Q: What does DFT (PBEsol) give for a 2D sheet of Ge₂SSe₃?
A: The D(E) averaged from about 0.2 eV below to about 0.2 eV above E_F is 0.268 states/eV per atom.

Q: What does DFT-LDA give for V3Mo3Ge2 in Pmm2 (on the lattice of V3Cr3Ge2)?
A: The D(E) averaged from about 0.2 eV below to about 0.2 eV above E_F is 0.353 states/eV per atom.

Task: estimate the r2SCAN meta-GGA result for intermetallic Sc₃Co₄Cu in R3̄m.
Answer: D(E) averaged from about 0.2 eV below to about 0.2 eV above E_F 0.695 states/eV per atom

Q: What does r2SCAN meta-GGA give for alpha-WP₂ (+2.25% shear strain between [010] and [100])?
A: The D(E) averaged from about 0.2 eV below to about 0.2 eV above E_F is 0.270 states/eV per atom, the strain energy per atom is 2.829 meV per atom and the shearing stress is 2.742 GPa.

Q: What does HSE06 hybrid DFT give for Tl2MnSnTe4 in I-42m (-1% biaxial strain in the (001) plane)?
A: The maximum local spin moment is 4.482 μB.

Task: estimate the DFT (PBEsol) result for indium gallium zinc oxide (InGaZnO₄) in R3m (remark: without LO-TO splitting).
Answer: highest phonon wavenumber at q = 0 (without LO–TO splitting) 625 cm⁻¹

Task: estimate the r2SCAN meta-GGA result for In3Te4 in R-3m (-1.5% uniaxial strain along [0001]).
Answer: calculated band-gap energy 0.0 eV

Q: What does HSE06+D3(BJ) give for Hf2ZrNbS8 in P3m1 (at 2 GPa)?
A: The D(E) averaged from about 0.4 eV below to about 0.4 eV above E_F is 0.158 states/eV per atom.

Q: What does HSE06 hybrid DFT give for Sc₂SnGeO₅ in P3m1?
A: The calculated smallest valence-to-conduction band gap at the same k-point is 0.477 eV.

Q: What does rev-vdW-DF2 give for PtS₂Cl₆ in P1̄?
A: The volume is 25 Å³/atom.

Task: estimate the HSE12 result for Al6Ge5 in R-3c.
Answer: calculated smallest valence-to-conduction band gap at the same k-point 1.350 eV

Q: What does PBEsol+DMFT give for NaLiBa2Nb4O12 in I4/mmm?
A: The calculated band-gap energy is 0.0 eV.

Task: estimate the HSE06 hybrid DFT result for strontium gallium arsenide (Sr₃Ga₂As₄) in C2/c (+0.8% biaxial strain in the (100) plane).
Answer: calculated band-gap energy 1.4 eV

Task: estimate the r2SCAN meta-GGA result for MgCd2Hg2Te5 in I-4m2 (-1% uniaxial strain along [001]).
Answer: volume 35 Å³/atom

Q: What does MACE-MPA-0 (machine-learned potential) give for manganese phosphide (Mn₃P) in Cmcm (-2.4% uniaxial strain along [010])?
A: The volume is 11 Å³/atom.
As measured, unstrained Mn3P (I-4) has a volume of 12.13 Å³/atom (diffraction).

Task: estimate the DFT-LDA result for Sc₈Te₃Se in Amm2.
Answer: D(E) averaged from about 0.4 eV below to about 0.4 eV above E_F 0.913 states/eV per atom

Q: What does DFT (PBEsol) give for TaAs2 in C2/m (-3% uniaxial strain along [010])?
A: The calculated band-gap energy is 0.0 eV.

Q: What does rev-vdW-DF2 give for vanadium manganese telluride (VMn₃Te₈) in R3̄m?
A: The D(E) averaged from about 0.4 eV below to about 0.4 eV above E_F is 0.632 states/eV per atom, the DOS spin polarization near E_F is 11.69 % and the maximum local spin moment is 2.986 μB.

Q: What does HSE06+D3(BJ) give for gallium aluminum telluride (Ga₇AlTe₈) in P3m1 (on the lattice of Ga7AlSe8)?
A: The calculated smallest valence-to-conduction band gap at the same k-point is 2.698 eV.

Task: estimate the rev-vdW-DF2 result for TiTeSe₂ in Pm (+3.6% uniaxial strain along [100], other dimensions held) (remark: doubtful).
Answer: strain energy per atom 8.542 meV per atom

Task: estimate the rMS-RPBEl result for intermetallic Ca₂MgAg₄Ga₃ in P4̄m2.
Answer: calculated band-gap energy 0.0 eV

Task: estimate the HSE06 hybrid DFT result for rhombohedral Lu₆MoO₁₂ in R3̄ (-3% uniaxial strain along [0001], other dimensions held).
Answer: calculated smallest valence-to-conduction band gap at the same k-point 3.393 eV

Task: estimate the HSE06 hybrid DFT result for intermetallic Zr₅Ru₄In in P4/mmm (+2.4% uniaxial strain along [100], other dimensions held).
Answer: strain energy per atom 10.49 meV per atom and uniaxial normal stress (compression negative) 7.500 GPa

Q: What does MACE-MPA-0 (machine-learned potential) give for Co2Zn2GaSn in Amm2?
A: The formation enthalpy is -0.1 eV/atom.